According to r2SCAN meta-GGA, neutral Cu_Ag in AgCuAl3 in P3m1 (periodic cell with 30 atoms) has a mean outward relaxation of the nearest neighbours around the defect of -0.067 Å and a greatest distance moved by any host atom of 0.120 Å.
At the DFT-LDA level, MnP in Pnma shows a V/N of 10.9 Å³ per atom. Experimentally, it has a volume of 12.34 Å³/atom (diffraction).
At the rev-vdW-DF2 level, a (110)-oriented surface of rock-salt SnSe in Fm-3m (slab thickness = 12.6 Å) shows a valence band maximum below the vacuum level of 4.60 eV. As measured, SnSe (orthorhombic (GeS-type, Pnma)) has an ionisation energy of 4.92 eV ((100) face, XPS secondary cut-off).
At the GGA-PBE level, Ge_In in 2H-AgInO2 in P63/mmc (1 of 8 replaced) shows an a-axis length of 3.306 Å, a c-axis length of 12.77 Å, a ⟨d_NN⟩ (dopant site, 6-fold coordination) of 2.004 Å and a relative change in mean atomic volume of -1.691 %.
At the GGA-PBEsol level, Au8Pb3Ge in P-4m2 shows a calculated E_g of 0.00 eV.
According to WC, GdCo3Ni2 in Cmmm (remark: not the ground state) has a calculated E_g of 0.00 eV.
According to DFT-LDA, C_N (site 1 of 2) in HfTi2N3 in Immm (C doping level: 6.67%) has an average DOS within approximately ±0.4 eV of the Fermi level of 0.400 states/eV per atom.
At the PBE+D3(BJ) level, W2SeS3 in Cm shows a frequency of the highest optical mode at Γ in the computed cell of 423.5 1/cm and an energy of mixing ΔE_mix (reference states: WS2 and WSe2, both in space group R3m) of 1.421 meV/atom.
According to GGA-PBEsol, a (001) film of CaAg (about 14 Å thick, with Zn for the outermost Ag) has a vacuum work function of 3.12 eV.
According to HSE06@PBE, a sheet of GeS2 in P42/nmc (3-layer-thick film) has a calculated minimum vertical band gap of 2.475 eV.
According to PBE+D3(BJ), a sheet of ordered Hf0.5Zr0.5Se3 in Pm (1-layer-thick film) has a calculated E_g of 0.20 eV.
According to GGA-PBE, Ga_Pb in rock-salt PbTe (1 of 16 replaced) has an a-axis length of 6.523 Å, a ⟨d_NN⟩ (dopant site, 6-fold coordination) of 3.159 Å and a relative change in mean atomic volume of -1.404 %.
According to r2SCAN meta-GGA, Zr3Ru3VSi2 in P-62m has an average DOS within approximately ±0.2 eV of the Fermi level of 0.606 states/eV per atom.
According to SevenNet-0 (machine-learned potential), Ca4SbAsSe in P3m1 has a frequency of the highest optical mode at Γ in the computed cell of 207.6 1/cm.
At the HSE06@PBE level, a sheet of SnSSe in Pm (1 layer) shows an electron affinity χ of 5.10 eV.
At the r2SCAN meta-GGA level, a (11-20)-oriented surface of ordered GaAs0.8Sb0.2 in R3m (slab thickness = 8.1 Å) shows an electron affinity χ of 3.96 eV.